First-principles data

DFT (r2SCAN) run on In2CrN3 in C2/m finished: shear modulus (Hill average) = 121.4 GPa, Young's modulus (Hill average) = 303.7 GPa, highest zone-centre vibration of the computed cell = 640.2 cm⁻¹, largest spin moment on one atom = 2.764 μB, Poisson's ratio (Hill average) = 0.251, longitudinal speed of sound in a polycrystal = 6.854 km/s
DFT (PBEsol) run on BeS in P42/mnm, +4.5% biaxial strain in the (001) plane finished: lowest optical phonon at the zone centre (negative if imaginary) = 93.77 cm⁻¹, mean lattice thermal conductivity at 300 K = 45.66 W/(m K), lattice thermal conductivity across the c axis at 300 K = 36.06 W/(m K), lattice thermal conductivity along the c axis at 300 K = 64.87 W/(m K), mean lattice thermal conductivity at 300 K with a single isotope of each element = 47.19 W/(m K)
DFT (LDA) run on InAgAu2 in No. 123 finished: formation energy = -0.14 eV per atom
PBEsol+DMFT run on Mo6IrAl in Pm-3 finished: largest lasting moment of a d shell in the paramagnet = 0.106 μB, largest instantaneous moment of a d shell = 1.763 μB, mass enhancement of the quasiparticles = 1.095
rVV10 run on GeSnS3Se in No. 6 (remark: doubtful: the gap is so narrow that the bands may be inverted) finished: mean electron effective mass = 0.33 electron masses
DFT (r2SCAN) run on LiNa3Cs2As2 in No. 6 finished: volume = 32.3 Å³ per atom
hybrid DFT (HSE06) run on CuWTi2 in No. 123 finished: lowest optical phonon at the zone centre (negative if imaginary) = 139.5 cm⁻¹
rVV10 run on RhAlCl6 in C2 finished: bulk modulus = 26 GPa
M06-HF run on Mo2YLaN6 in No. 6, -2.4% [001] uniaxial strain finished: computed band gap = 7.93 eV
DFT (LDA) run on GaRhRuZr in No. 216, [110], [001] shear strain component = +3.38% finished: computed band gap = 0.00 eV
DFT (r2SCAN) run on InCoMn2 in No. 216, -1.5% equibiaxial strain in (111) (remark: not the ground state) finished: volume = 14.4 Å³ per atom
hybrid DFT (HSE06) run on AgMgNaF6 in No. 149 (remark: doubtful: the cells may be in different spin or electronic states, so their differences needn't come from the stated change; without LO-TO splitting) finished: highest zone-center phonon frequency = 811 cm⁻¹
MS0 run on Pd8B3C in No. 89 finished: volume = 11.6 Å³ per atom
DFT (r2SCAN) run on Al6N2P3As in No. 156 (remark: without LO-TO splitting) finished: highest zone-center phonon frequency = 733 cm⁻¹
DFT (PBEsol) run on Al2TeSe4 in No. 87, at 1.5 gigapascals (remark: without LO-TO splitting) finished: highest zone-center phonon frequency = 408 cm⁻¹
DFT (PBEsol) run on Pt2Mo-type Ni2V in No. 71 finished: lowest optical phonon at the zone centre (negative if imaginary) = 191.0 cm⁻¹
PBE0 run on 1T-HfS2 in P-3m1, -0.75% biaxial strain in the (0001) plane finished: computed band gap = 2.67 eV [experiment: unstrained HfS2 (1T layered, P-3m1): band gap = 2.0 eV]
PBEsol+D3(BJ) run on Be2AuGaSe4 in I-42m finished: volume = 19.8 Å³ per atom
rVV10 run on VMgPO2F8 in No. 8 finished: volume = 13.7 Å³ per atom
rMS-RPBEl run on potassium azide in No. 166 finished: computed band gap = 4.72 eV
GLLB-SC run on alpha-germanium telluride finished: computed smallest direct gap = 1.095 eV
r²SCAN+rVV10 run on VTiS2Te2 in No. 187, at the lattice parameters of TiMoS2Te2 finished: mean distance to the nearest neighbour = 2.575 Å, mean distance from the V site to its 6 nearest neighbours = 2.678 Å
DFT (PBEsol) run on Ru2Si in Fm-3m, at 4 GPa finished: density of states within about 0.2 eV of the Fermi level = 1.073 states/eV per atom, mean Fermi velocity = 5.098 10⁵ m/s
hybrid DFT (HSE06) run on titanium monotelluride in No. 109 finished: volume = 20.6 Å³ per atom [experiment: TiTe (P63/mmc): volume = 20.34 Å³/atom (diffraction)]